DFT results

We ran r2SCAN+rVV10 on hafnium nitride chloride [R-3m] and found that its calculated least direct gap is 2.87 eV. Experiment gives it a smallest direct gap of 4.0 eV (powder, optical spectroscopy).
We ran HSE06 on CuTaTe2 [P2_1/m] and found that its calculated band gap is 0.0 eV.
We ran r2SCAN+rVV10 on Er2Se2S [Immm] and found that its volume is 26 Å³ per atom.
When BaLa3Ga5Al [Amm2] is calculated with r2SCAN, the magnetic moment is 0.0 μB per atom.
When HfSiS [P4/nmm] is calculated with r2SCAN+rVV10, the magnetic moment is 0.0 μB per atom.
When MgSc3W6N12 [P312] is calculated with r2SCAN, the shear modulus is 187 GPa and the Young's modulus is 457 GPa.
When Ge: germanium with 2 O and 1 Si added, structure 145326 is calculated with PBEsol, the energy from the start is -1.77 eV.
We ran RPBE on MgPdAu4Zn4(11-20) surface [R-3m] and found that its adsorption energy of H by RPBE is 0.16 eV, its adsorption energy of CO by RPBE is -0.55 eV and its adsorption energy of H less that of CO by RPBE is 0.71 eV.
We ran an optimally tuned hybrid (PBE-based) on orthorhombic LaGaO3 [Pnma] and found that its tuned share of exact exchange at short range is 24.5 % and its spread of the Wannier function that it's tuned on is 1.46 Å².
We ran r2SCAN+rVV10, averaged at 300 K on rubidium hexafluoroantimonate [R-3] and found that its mean hole mass is 20.19 mₑ.
When Si: silicon with 2 B added and 4 Si removed, in charge state −1, structure 4ae538 is calculated with r2SCAN, the energy from the start is -0.43 eV.
When gallium-doped germanium grown at 575 °C with a dopant concentration of 10^20.1 cm⁻³ is calculated with r2SCAN, the log10 of the holes per cm³ is 20.10, the acceptor level is 0.00847 eV, the log10 of the solubility per cm³ is 20.73 and the supersaturation is -0.425 eV.
We ran r2SCAN on Ga4Zr3Sn4O20 [C2/m] and found that its magnetic moment is 0.0 μB per atom.
When TlPb2O2Br [P4/nmm] is calculated with HSE06+D3, the formation energy is -0.9 eV per atom.
When Ra2ZnBi2 [Ibam] is calculated with r2SCAN+rVV10, the density is 7.80 g/cm³, the energy above competing phases is -39 meV/atom and the cohesive energy is 2.86 eV/atom.
When Sc8Sn4O11F10 [P1] is calculated with r2SCAN+rVV10, the magnetic moment is 0.0 μB per atom.
When LaBe3N3 [Pm-3n] is calculated with r2SCAN, the formation energy is -1.2 eV per atom.
When RbCu5S3 [Pmma] (element: Cu, temperature: 600, vacancies: 0) is calculated with PET-MAD, by classical dynamics (remark: an upper limit), the log10 of Cu's ionic conductivity (or its upper limit) at 600 K in the perfect crystal, in dynamics under a universal potential is -3.06 S/cm.
We ran the study of a defect (r2SCAN+rVV10, against HSE06's band edges) on Se replacing Br in cesium cadmium bromide [P6_3/mmc] and found that its defect's formation energy in mid-gap, under the growth that favours it is 1.05 eV, its peak energy of the acceptor's emission is 1.55 eV and its defect's classical barrier to capture is 0.70 eV.
When K2Li5Pt10 [Amm2] is calculated with PBE, the magnetic moment is 0.0 μB per atom.
When LaPt3 [Pm-3m] is calculated with r2SCAN+rVV10, the formation energy is -0.9 eV per atom.
We ran G0W0@r2SCAN, with the vacuum from r2SCAN on LuInI4(100) surface [P2/c] and found that its ionisation energy by G0W0 is 6.99 eV and its electron affinity by G0W0 is 2.71 eV.
When SrCu5 [Cmcm] is calculated with r2SCAN, the magnetic moment is 0.0 μB per atom.
When Ba2Sc3Rh9(001) surface [Immm] is calculated with r2SCAN, the surface energy is 0.2 J/m².
When LiHCO3 [C2] is calculated with r2SCAN, the formation energy is -1.6 eV per atom.
When BiCdO2Br(015) surface [Amm2] (against: water) is calculated with HSE06, with the vacuum from r2SCAN+rVV10, the ionisation energy by HSE06 is 6.46 eV and the electron affinity by HSE06 is 3.42 eV.
We ran r2SCAN on YNi2Si [Pnma] and found that its density is 6.47 g/cm³, its energy above competing phases is 1 meV/atom, its cohesive energy is 5.24 eV/atom and its states at Fermi level is 0.46 per eV per atom.
When copper thiophosphate [P6_3mc] is calculated with r2SCAN+rVV10, the density is 4.28 g/cm³, the energy above competing phases is 27 meV/atom and the cohesive energy is 3.88 eV/atom.
When YAlSi(001) surface [Cmcm] is calculated with r2SCAN, the surface energy is 1.3 J/m².
When CsCu5Se3 [Pmma] is calculated with r2SCAN, the formation energy is -0.4 eV per atom.
We ran HSE06 on CaPbCl6 [P312] and found that its calculated least direct gap is 2.73 eV.
When EuPb2Sb2 [P-3m1] (face: (0 0 1)) is calculated with r2SCAN+rVV10, with faces that a learned potential relaxed and DFT didn't, the formation energy of a 5 nm particle, from slabs that a learned potential relaxed and DFT didn't is -0.403 eV per atom.